Zr8C7 in Fm-3m / DFT (r2SCAN) / rigidity modulus: 153 GPa / elastic modulus: 369 GPa
YMn2C2 in Fddd / DFT (r2SCAN) / rigidity modulus: 75 GPa / elastic modulus: 190 GPa
orthorhombic Ni4B3 / DFT (r2SCAN) / rigidity modulus: 119 GPa / elastic modulus: 313 GPa
Cu9Si in Cmmm / DFT (r2SCAN) / rigidity modulus: 55 GPa / elastic modulus: 148 GPa
Zn2MnGeO6 in R3 / r2SCAN+U / rigidity modulus: 63 GPa / elastic modulus: 171 GPa
Sc5ZrC4 in C2/m / DFT (r2SCAN) / rigidity modulus: 86 GPa / elastic modulus: 208 GPa
X2 phase Y2SiO5 / DFT (r2SCAN) / rigidity modulus: 63 GPa / elastic modulus: 155 GPa [observed: shear modulus 47 GPa (X2, ceramic), Young's modulus 123 GPa (X2, ceramic)]
Hf5Sn4 in P63/mcm / r2SCAN+rVV10 / rigidity modulus: 73 GPa / elastic modulus: 182 GPa
Ca3Ti2O7 in I4/mmm / r2SCAN+rVV10 / rigidity modulus: 99 GPa / elastic modulus: 250 GPa
Ta4Ni9Cu3 in Pmm2 / DFT (r2SCAN) / rigidity modulus: 82 GPa / elastic modulus: 219 GPa
RbAsF6 in R-3 / r2SCAN+rVV10 / rigidity modulus: 12 GPa / elastic modulus: 31 GPa
MgCdO2 in I-42d / DFT (r2SCAN) / rigidity modulus: 32 GPa / elastic modulus: 87 GPa
KCu2NbSe4 in Ama2 / DFT (r2SCAN) / rigidity modulus: 10 GPa / elastic modulus: 27 GPa
Cu2Al2Te3Se in C2 / DFT (r2SCAN) / rigidity modulus: 28 GPa / elastic modulus: 73 GPa
PrThCo4 in R3m / DFT (r2SCAN) / rigidity modulus: 27 GPa / elastic modulus: 74 GPa
β-SrNH / DFT (r2SCAN) / rigidity modulus: 34 GPa / elastic modulus: 85 GPa
YWC2 in Pnma / DFT (r2SCAN) / rigidity modulus: 122 GPa / elastic modulus: 309 GPa
θ-CuAl2 in I4/mcm / DFT (r2SCAN) / rigidity modulus: 44 GPa / elastic modulus: 116 GPa [observed: shear modulus 41.4 GPa (4.2 K, ultrasonic pulse-echo), Young's modulus 105 GPa (body-centred tetragonal)]
BiSc5Te4 in Immm / DFT (r2SCAN) / rigidity modulus: 34 GPa / elastic modulus: 87 GPa
Ni6AlGe in P4/mmm / DFT (r2SCAN) / rigidity modulus: 104 GPa / elastic modulus: 268 GPa
W3NiB3 in Cmcm / DFT (r2SCAN) / rigidity modulus: 214 GPa / elastic modulus: 535 GPa
MnFe4 in Fmmm / DFT (r2SCAN) / rigidity modulus: 47 GPa / elastic modulus: 123 GPa
Mg3Rh2Hg in C2/m / DFT (r2SCAN) / rigidity modulus: 49 GPa / elastic modulus: 127 GPa
Ta2NbB4 in Immm / DFT (r2SCAN) / rigidity modulus: 224 GPa / elastic modulus: 538 GPa